First-principles data

NbMo3N4 (space group P-3m1, no. 164) by DFT (PBE) -> V/N 10.3 Å3/atom
In3GaTe2Se2 (space group P3m1), +2.4% biaxial strain in the (0001) plane by r2SCAN meta-GGA -> calculated minimum direct band gap 0.453 eV
WMoS2Se2 (space group P3m1), +1.5% biaxial strain in the (0001) plane by GFN1-xTB (tight binding) -> strain energy per atom 4.868 meV per atom, average in-plane stress (tensile positive) 2.787 GPa
ordered In0.75Ga0.25Se0.75S0.25 (space group P3m1, no. 156) by HSE06@PBE -> calculated band gap 1.11 eV
hexagonal MnNiGe (space group P63/mmc), -1.5% uniaxial strain along [1-100] by DFT (PBE) -> avg. transverse strain εT 0.427 %
NbZrV2Si4 (space group Pmm2), at 4 GPa by MACE-MPA-0 (machine-learned potential) -> V/N 14.7 Å3/atom
reidite (SiZrO4) (space group I41/a, no. 88), at 3 GPa by PBE0@PBE -> calculated band gap 7.28 eV; vs measured: SiZrO4 (I41/amd) at ambient pressure: band gap = 7.1 eV (estimate from synchrotron-excited luminescence spectra)
Y2CrMnO6 (space group P-6m2, no. 187) by MACE-MPA-0 (machine-learned potential) -> V/N 13.0 Å3/atom
TiOHCl (space group Pmm2, no. 25) by DFT-LDA (remark: doubtful: it includes the strain energy of another functional's geometry) -> ΔHf -1.55 eV/atom
SnSi5C4Ge2 (space group P3m1), +0.5% biaxial strain in the (10-10) plane by r2SCAN meta-GGA -> D(E) averaged from about 0.4 eV below to about 0.4 eV above EF 0.128 states/eV per atom, strain energy per atom 0.599 meV per atom, average in-plane stress (tensile positive) 1.468 GPa
Hf3SnO8 (space group Pmm2), +2% uniaxial strain along [100] by HSE06@PBE -> calculated minimum direct band gap 4.178 eV
InGaCuO4 (space group R3m, no. 160), ε_[0001] = -2%, uniaxial by DFT (PBEsol) -> V/N 11.5 Å3/atom
NbV2Si6 (space group C222, no. 21) by DFT (PBEsol) -> V/N 13.2 Å3/atom
cubic strontium cobaltite by DFT (PBEsol) (remark: doubtful) -> net magnetization 0.49 Bohr magnetons per atom; vs measured: net moment = 0.5 μB/atom (on a bulk sample)
In3BP4 (space group P-43m) by PET-OMat-S (machine-learned potential) -> V/N 21.9 Å3/atom
YNbSi4 (space group I4/mmm, no. 139) by revTPSS -> D(E) averaged from about 0.2 eV below to about 0.2 eV above EF 0.555 states/eV per atom